DFT results

When β-MoB2 (R-3m, no. 166) (+0.5% (0001) biaxial strain) is calculated with DFT-r2SCAN, the density of states within about 0.2 eV of the Fermi energy is 0.298 states/eV per atom, the unscreened plasma energy averaged over polarisation directions is 6.215 eV, the basal-plane Drude plasma energy ħω_p is 5.509 eV, the c-axis Drude plasma frequency is 7.429 eV, the direction-averaged ρλ is 9.056 10⁻¹⁶ Ω m² and the resistivity–mean free path product in the basal plane is 10.74 10⁻¹⁶ Ω m².
We ran DFT-PBEsol on OsS2 (P42/mnm, no. 136) and found that its density of states within about 0.2 eV of the Fermi energy is 0.273 states/eV per atom.
We ran DFT-PBEsol on ScAuSn (P63/mmc, no. 194) (lattice parameters set to LiAuSn values) and found that its density of states within about 0.2 eV of the Fermi energy is 0.776 states/eV per atom.
When LiNi2Si (Fm-3m, no. 225) is calculated with DFT-r2SCAN, the density of states within about 0.2 eV of the Fermi energy is 0.565 states/eV per atom and the mean Fermi speed is 5.210 10⁵ m/s.
We ran DFT-PBEsol on rock-salt LaP (Fm-3m) and found that its density of states within about 0.2 eV of the Fermi energy is 0.113 states/eV per atom.
When Al (Fm-3m, no. 225) (-0.5% (110) biaxial strain) is calculated with RPBE, the density of states within about 0.2 eV of the Fermi energy is 0.412 states/eV per atom, the mean Fermi speed is 14.36 10⁵ m/s, the unscreened plasma energy averaged over polarisation directions is 12.47 eV and the direction-averaged ρλ is 5.045 10⁻¹⁶ Ω m². As measured, unstrained Al (Fm-3m) has a plasma energy of 12.3 eV (Drude fit to optical data) and a product of resistivity and mean free path of 7.6 10⁻¹⁶ Ω m² (single crystal, by Fuchs' model, residual resistivity against thickness).
We ran DFT (LDA) on Ag2CuRu (P3m1, no. 156) and found that its density of states within about 0.2 eV of the Fermi energy is 0.812 states/eV per atom and its mean Fermi speed is 4.033 10⁵ m/s.
We ran AM05 on TaTiMo (P3m1, no. 156) and found that its density of states within about 0.2 eV of the Fermi energy is 1.123 states/eV per atom.
We ran DFT-PBE on NbVC (P3m1, no. 156) and found that its density of states within about 0.2 eV of the Fermi energy is 0.603 states/eV per atom and its mean Fermi speed is 2.340 10⁵ m/s.
We ran DFT-PBEsol on B2 AuZn (Pm-3m, no. 221) and found that its density of states within about 0.2 eV of the Fermi energy is 0.233 states/eV per atom, its mean Fermi speed is 15.21 10⁵ m/s, its unscreened plasma energy averaged over polarisation directions is 9.484 eV and its direction-averaged ρλ is 8.166 10⁻¹⁶ Ω m².
We ran PBE+rVV10L on WGeSi (I4mm) and found that its density of states within about 0.2 eV of the Fermi energy is 0.163 states/eV per atom, its mean Fermi speed is 4.863 10⁵ m/s, its unscreened plasma energy averaged over polarisation directions is 2.718 eV, its basal-plane Drude plasma energy ħω_p is 2.531 eV, its c-axis Drude plasma frequency is 3.059 eV and its direction-averaged ρλ is 44.64 10⁻¹⁶ Ω m².
We ran PW91 on TiWC (R3m, no. 160) and found that its density of states within about 0.2 eV of the Fermi energy is 0.710 states/eV per atom and its mean Fermi speed is 2.582 10⁵ m/s.
We ran DFT-PBEsol on rock-salt TiC (Fm-3m, no. 225) (+1.6% (001) biaxial strain) and found that its density of states within about 0.2 eV of the Fermi energy is 0.152 states/eV per atom, its mean Fermi speed is 5.635 10⁵ m/s, its unscreened plasma energy averaged over polarisation directions is 3.544 eV, its basal-plane Drude plasma energy ħω_p is 3.567 eV, its c-axis Drude plasma frequency is 3.499 eV and its direction-averaged ρλ is 23.85 10⁻¹⁶ Ω m².
We ran DFT-PBEsol on Pt (Fm-3m) and found that its density of states within about 0.2 eV of the Fermi energy is 1.784 states/eV per atom, its mean Fermi speed is 4.312 10⁵ m/s, its modulus of rigidity (Hill average) is 67.05 GPa, its Hill-averaged Young's modulus is 186.7 GPa, its elastic constant C11 is 358.5 GPa and its elastic constant C12 is 253.3 GPa. Measurements on it find a shear modulus of 62 GPa, a Young's modulus of 168 GPa (isotropic), a C11 of 346.7 GPa (fcc, 298 K) and a C12 of 250.7 GPa (fcc, 298 K).
When NiAs-type PtSn is calculated with DFT (LDA), the density of states within about 0.2 eV of the Fermi energy is 0.357 states/eV per atom and the mean Fermi speed is 9.812 10⁵ m/s.
We ran DFT-PBEsol on Ta3HfC4 (P4/mmm, no. 123) and found that its density of states within about 0.2 eV of the Fermi energy is 0.308 states/eV per atom, its modulus of rigidity (Hill average) is 219.6 GPa, its Hill-averaged Young's modulus is 536.2 GPa, its elastic constant C11 is 594.6 GPa, its elastic constant C12 is 230.7 GPa and its elastic constant C13 is 135.2 GPa.